Calculated properties

Experimentally, LiI (Fm-3m) has a shear modulus of 10.89 GPa (NaCl structure, polycrystal, 298 K, Voigt-Reuss-Hill average of single-crystal constants, from single-crystal elastic constants), a Young's modulus of 27.45 GPa (NaCl structure, polycrystal, 298 K, Voigt-Reuss-Hill average of single-crystal constants, from single-crystal elastic constants), a Poisson's ratio of 0.264 (single crystal, 300 K), a C11 of 29.22 GPa (295 K, adiabatic constant) and a C12 of 14 GPa (rock salt, single crystal). We ran rev-vdW-DF2 on LiI (Fm-3m) and found that its shear modulus of a randomly oriented polycrystal is 14.6 GPa, its polycrystalline Young's modulus E is 35.8 GPa, its aggregate Poisson's ratio is 0.225, its elastic stiffness c11 is 39.7 GPa, its elastic stiffness c12 is 12.8 GPa and its elastic stiffness c13 is 12.8 GPa.
Experiment gives BN (F-43m) a shear modulus of 409 GPa (cubic), a Young's modulus of 890 GPa (cubic, polycrystal, sintered single-phase compact), a Poisson's ratio of 0.15 (cubic), a C11 of 820 GPa and a C12 of 190 GPa (cubic, 298 K). When BN (F-43m) is calculated with RPBE, the shear modulus of a randomly oriented polycrystal is 371 GPa, the polycrystalline Young's modulus E is 828 GPa, the aggregate Poisson's ratio is 0.115, the elastic stiffness c11 is 758 GPa, the elastic stiffness c12 is 159 GPa and the elastic stiffness c13 is 159 GPa.